ScNi in Pm-3m by DFT-r2SCAN -> volume 15.6 Å³ per atom [measured: volume = 15.94 Å³/atom (diffraction)]
Zr2PdSi2 in Immm by DFT-PBEsol -> energy of formation -1.02 eV per atom